Computed values

r2SCAN gives MnPt12Sn3 in P4/mmm, No. 123 a formation energy from the elements of -0.4 eV/atom. r²SCAN+rVV10 gives Ge3F8 in P21/c, No. 14 a formation energy from the elements of -2.4 eV/atom. r2SCAN gives MgThGe3O9 in R-3, No. 148 a formation energy from the elements of -2.5 eV/atom. r2SCAN gives Hf26Nb2Mo4C19N13 in P4/mmm a formation energy from the elements of -1.3 eV/atom. r2SCAN gives Mo12Ge11Si13H in Pm, No. 6 (spin-paired calculation) a formation energy from the elements of -0.3 eV/atom. r2SCAN predicts that Cs4LiSnWO3F9 in R3m, No. 160 has a formation energy from the elements of -2.9 eV/atom. r2SCAN gives cubic Laves phase HfCo2 a formation energy from the elements of -0.3 eV/atom. In experiments on HfCo2 (Fd-3m), the formation enthalpy is -118.2 kJ/mol (298 K, direct synthesis calorimetry). r2SCAN gives SrCa3CdO5 in Cm a formation energy from the elements of -2.8 eV/atom. r2SCAN gives Ti47CoGe48 in Pm a formation energy from the elements of -0.6 eV/atom. r2SCAN gives Ru2B3 in P63/mmc, No. 194 a formation energy from the elements of -0.4 eV/atom. PBE0 predicts that BeSiO3 in Ibam, No. 72 has a formation energy from the elements of -2.9 eV/atom. r²SCAN+rVV10 gives Sc2Sn3Cl12 in Pm a formation energy from the elements of -1.8 eV/atom.